First-principles data

stannite Cu2HgGeS4 (No. 121) by r²SCAN => volume per atom 19.9 Å^3/atom; vs experiment: volume = 19.84 Å³/atom (diffraction)
Hf3CSb (No. 63) by anisotropic Eliashberg theory in PBEsol => anisotropic Eliashberg T_c 0.0 K
ScInTe3 (No. 62) by r²SCAN+rVV10 => net magnetic moment μ 0.00 μB/atom
AgInGeSe4 (No. 82) by Boltzmann equation in the hybrid HSE06 => wave-like tunneling fraction of κ_L at 300 K from the Boltzmann transport equation with HSE06 2.70 %, lattice thermal conductivity anisotropy ratio κ_max/κ_min at 300 K (BTE, HSE06) 1.01, lowest directional lattice thermal conductivity at 300 K from the Boltzmann transport equation with HSE06 2.32 W/m-K, mean ratio of phonon linewidth to phonon frequency at 300 K from the Boltzmann equation with HSE06 force constants 2.24 %, average κ_L at 300 K (HSE06, BTE) 2.33 W/m-K, κ_l,avg (HSE06, T = 300 K, grain size 20 nm) 0.694 W/m-K
CsZnP (No. 194) by r²SCAN => optical dielectric constant calculated with r2SCAN 7.22
Cs3B3Se10 (P-1) by r²SCAN+rVV10 => rigidity modulus 11 GPa, E 27 GPa
1T'-tantalum ditelluride by r²SCAN, from the Fermi surface => mean plasma energy ħω_p 2.36 eV; vs experiment: plasma energy = 2.83 eV (in the basal plane, 300 K, ab-plane reflectance)
YPtAl (No. 62) by r²SCAN => formation enthalpy -1.25 eV per atom
Cs2V5O13 (No. 107) by r²SCAN+U => rigidity modulus 17 GPa, E 39 GPa
NdGaO3 (Pnma) by PBEsol, with the gap widened to HSE06's (remark: 4f levels left out) => high-frequency dielectric constant with the band gap corrected to the HSE06 value 4.3, ε_static (E_g widened to the HSE06 value) 23.5
CdBiAs (No. 1) by r²SCAN+rVV10 => mass density 8.35 g/cm3, E_hull (compound itself excluded from the hull) 161 meV per atom, E_coh 2.24 eV per atom, total density of states (TDOS) at E_F 0.39 per eV per atom
YAlS3 (No. 40) by r²SCAN (remark: without LO-TO splitting) => highest Γ-point phonon frequency 478 cm⁻¹
Zn3InAlO6 (No. 160) by HSE06 => volume per atom 11.5 Å^3/atom
K4ZnAs2 (No. 166) by HSE06+D3 => theoretical E_g 1.52 eV
Ca3PbS4 (No. 166) by r²SCAN => optical dielectric constant calculated with r2SCAN 5.66
Nb3Si2 (No. 127) by r²SCAN, for the best-conducting or the mean polarisation (remark: above a zero of ε1 at 1.26 eV that is too damped to count) => lowest plasmon energy (best-conducting or mean polarization) 20.17 eV
Ho3CoO6 (No. 148) by r²SCAN => formation enthalpy -3.23 eV per atom
Ca2Ga2SiO6(OH)2 (I-42m), temperature: 300, mass of: H, mass: 4.0 by Boltzmann equation in the hybrid HSE06, with H's mass set to 4 => average phonon linewidth-to-frequency ratio at 300 K from the HSE06 Boltzmann transport equation with the mass of one element altered 42.59 %
Mg2HgZnSe4 (I-42m) by r²SCAN => net magnetic moment μ 0.00 μB/atom
B2 FeCo by r²SCAN => formation enthalpy -0.22 eV per atom
Sc2CuSb3 (No. 11), no spin by r²SCAN+rVV10 => mass density 6.35 g/cm3, E_coh 4.10 eV per atom, total density of states (TDOS) at E_F 0.361 per eV per atom
ordered Mg0.25Zn0.75S (No. 215) by TASK => theoretical E_g^dir − E_g (TASK) 0.00 eV
K2SrTi10O22 (No. 8) by r²SCANh => volume per atom 12.5 Å^3/atom
Sr5Nb5O17 (No. 58) by HSE06 => formation enthalpy -3.01 eV per atom
Cu2Te3 (No. 12) by r²SCAN => current spin polarization (I_maj − I_min)/(I_maj + I_min) 0.00 %, minimum plasma frequency over all directions 3.14 eV, maximum plasma frequency over all directions 4.54 eV, resistivity–MFP product 19.6 10⁻¹⁶ Ω m², ρλ along the best axis 16.8 10⁻¹⁶ Ω m², resistivity–mean free path product along the least favorable axis 28.7 10⁻¹⁶ Ω m²
Sr3Pd2 (No. 139) by r²SCAN+rVV10 => formation enthalpy -0.43 eV per atom
Hg5Te4S (R3m) by r²SCAN+rVV10 => B_0 45 GPa
Mg2ZrSn (P4/nmm), start: r²SCAN by G₀W₀@r²SCAN => τ_e at 2 eV (G₀W₀) 5.52 fs, hot-electron inelastic mean free path at 2 eV calculated with G0W0 2.8 nm, G0W0 hole lifetime at 2 eV 4.7 fs, inelastic mean free path (IMFP) of 2 eV holes from G₀W₀ 2.5 nm, hot-electron inelastic mean free path at 5 eV calculated with G0W0 0.9 nm
Sr5Cu2O8 (No. 139) by derived from AMSET without the carriers' screening of phonons (r²SCAN's bands fitted to HSE06's, with spin-orbit coupling), and from the phonons' Boltzmann equation (r²SCAN+U) => maximum n-type thermoelectric figure of merit at 600 K (κ_L scaled from 300 K) 0.054
Li4Ni3Mn5O16 (No. 10) by HSE06 => ν of the strongest IR band at the HSE06 level 436 cm⁻¹, HSE06 integrated intensity of the strongest infrared band 5673 km/mol per formula unit, volume-normalized sum of all IR mode intensities calculated with HSE06 86.09 km/mol per Å³, fraction of the total IR intensity in the strongest line (HSE06) 25 %, frequency of the highest optical mode at Γ calculated with the HSE06 hybrid functional, neglecting LO–TO splitting 683 cm⁻¹
LuZnPO (No. 166) by r²SCAN => net magnetic moment μ 0.00 μB/atom
AlB2-type magnesium diboride (No. 191) by r²SCAN, for the best-conducting or the mean polarisation (remark: above a zero of ε1 at 2.34 eV that is too damped to count) => lowest plasmon energy (best-conducting or mean polarization) 20.09 eV